| Formula | Symmetry | Case | experimental value | Theory | Remark | Result |
|---|---|---|---|---|---|---|
| L12 AlPt3 | - | - | - | MACE-MPA-0 (machine-learned potential) | - | aggregate compressional wave velocity VP 4.551 km/s; transverse wave speed cT in a polycrystalline solid 2.265 km/s; elastic-constant Debye temperature TD 306.2 K |
| Ti3Ru2Sn3 | P-62m | neutral Ru-on-Ti antisite, 24-atom cell | - | r2SCAN | - | mean outward displacement of first-shell atoms from the defect site -0.021 angstrom; max. displacement of host atoms 0.146 angstrom |
| V5Au | Cmmm | (100) surface, 6.5 Å film | - | mBEEF | - | WF 4.8 eV |
| ZrSc2N2 | R-3m | (11-20) face, 6.4 Å film | - | HSEsol | - | WF 3.0 eV |
| TaHf2VC4 | R-3m | - | - | PET-OMAD-S (machine-learned potential) | - | c44 209.9 GPa; isotropic Poisson ratio (VRH) 0.223; aggregate compressional wave velocity VP 6.494 km/s; transverse wave speed cT in a polycrystalline solid 3.877 km/s; elastic-constant Debye temperature TD 575.1 K |
| Zn2Pd2Ca | P4/mbm | indium incorporated on the palladium sublattice (In(Pd)), 1 in 12 | - | HSE06 | - | density of electronic states g(E) within roughly 0.4 eV on either side of the Fermi level 0.298 states/eV per atom |
| Hf6In2N | Fm-3m | neutral In vacancy, 36-atom cell | - | HSE12s | - | density of electronic states g(E) within roughly 0.4 eV on either side of the Fermi level 0.723 states/eV per atom |
| BiMg2Ba2AsH2 | P21/m | - | - | PBEsol | - | elastic-constant Debye temperature TD 239.7 K |
| Ni4HfSi2 | P42/mnm | - | - | GAM | - | density of electronic states g(E) within roughly 0.4 eV on either side of the Fermi level 0.749 states/eV per atom |
| Ni2PtZr2 | P4/mbm | - | - | HSE06 | - | density of electronic states g(E) within roughly 0.2 eV on either side of the Fermi level 0.533 states/eV per atom |
| Al4FeSc2Ge2 | I4/mmm | - | - | LDA | - | density of electronic states g(E) within roughly 0.2 eV on either side of the Fermi level 0.449 states/eV per atom |
| MgPb4S4Se | Imm2 | (100) surface, 6.1 Å film | - | r2SCAN | - | mean nearest-neighbour distance 2.762 angstrom; film thickness (nucleus to nucleus) 4.101 angstrom; shortest interatomic contact 2.487 angstrom |
| MgLaNO | Pca21 | - | - | PBEsol | - | theoretical band gap 1.5 eV |
| K2PtAs2 | Cmcm | (100) surface, 6.3 Å film | - | PBEsol | - | surface energy per unit area 0.2 J m⁻² |
| GaB4As5 | Imm2 | (100) face, 6.9 Å film | - | HSE06 | - | valence band maximum below the vacuum level 5.7 eV |
| Mo2AlTlO8 | P-3m1 | - | - | evGW0@r²SCAN | - | theoretical largest gap near EF 6.911 eV; theoretical energy gap between occupied and unoccupied states 6.911 eV |
| NiCo4Fe5 | P4/m | - | NiCo4Fe5 (alloy, Im-3m): saturation moment per atom = 2.126 μB (300 K, VSM saturation at room temperature) | r2SCAN | - | magnetic moment per atom 2.3 μ_B/atom |
| PtSn2TaSe8 | P3m1 | phosphorus incorporated on the selenium sublattice (P(Se)) (site 5 of 8), 1 in 32 | - | r2SCAN | doubtful: it includes the strain energy of another functional's geometry | substitutional energy 0.9 eV |
| InTi8 | I4/mmm | (100) face, 4.4 Å film | - | r²SCAN+D3(BJ)-ATM | - | density of electronic states g(E) within roughly 0.2 eV on either side of the Fermi level 1.612 states/eV per atom |
| Bi-I | - | - | - | LDA | doubtful | density of electronic states g(E) within roughly 0.4 eV on either side of the Fermi level 0.191 states/eV per atom |
| Ni4ZrHf2Si4 | Immm | - | - | HSE06 | - | density of electronic states g(E) within roughly 0.4 eV on either side of the Fermi level 0.239 states/eV per atom |
| CaCuSb | P63/mmc | (11-20) surface, 4.4 Å film | - | r²SCAN+SOC | - | electron affinity χ 2.9 eV |
| Sn2IrMn2Sc3Ge | Pm | - | - | r2SCAN | - | mass density 7.202 g cm⁻³; mean nearest-neighbour distance 2.700 angstrom; a 6.664 angstrom; b 4.247 angstrom; unit cell dimension c 6.903 angstrom; β (conventional cell) 118.2 degrees |
| GdBiO3 | Cm | - | - | PBEsol | - | a 8.847 angstrom; b 8.630 angstrom; unit cell dimension c 4.425 angstrom; β (conventional cell) 90.15 degrees |
| AlGa2Ru3 | Cmmm | - | - | PET-OMAD-S (machine-learned potential) | - | bulk modulus 207 GPa |
| Gd2S3 | Pnma | - | a = 7.342, b = 3.932, c = 15.284 Å (293 K, diffraction, on the paper's own axes), density = 6.15 g/cm³ (orthorhombic) | PBEsol | - | a 7.243 angstrom; b 3.897 angstrom; unit cell dimension c 15.06 angstrom; mass density 6.418 g cm⁻³; mean nearest-neighbour distance 2.738 angstrom; shortest interatomic contact 2.728 angstrom |
| Mo3Nb2N5 | P-6m2 | neutral molybdenum vacancy (V(Mo)) (site 2 of 2), 40-atom cell | - | SG4 | - | density of electronic states g(E) within roughly 0.4 eV on either side of the Fermi level 0.419 states/eV per atom |
| Pb5Se2Te3 | Immm | (100) surface, 4.4 Å film | - | r2SCAN | doubtful: the cells may differ in a second way, such as a distortion that only some of them made, so their differences needn't come from the stated change | electron affinity χ 3.4 eV |
| ordered Mg0.5Hg0.25Zn0.25S | P3m1 | (11-20) face, 9.9 Å film | - | SG4 | - | valence band maximum below the vacuum level 5.7 eV |
| Y2FrF7 | Cmmm | sulfur incorporated on the fluorine sublattice (S(F)) (site 2 of 3), 1 in 21 | - | EV93 | - | total magnetization of the cell 1.006 Bohr magnetons |
| NiPt2Mg | P4/mmm | neutral magnesium vacancy (V(Mg)), 32-atom cell | - | HISS | doubtful | total magnetization of the cell 13.1 Bohr magnetons |
| BiKO2 | C2/c | (100) face, 12.8 Å film | - | TPSS | doubtful: it includes the strain energy of another functional's geometry | surface energy per unit area 0.4 J m⁻² |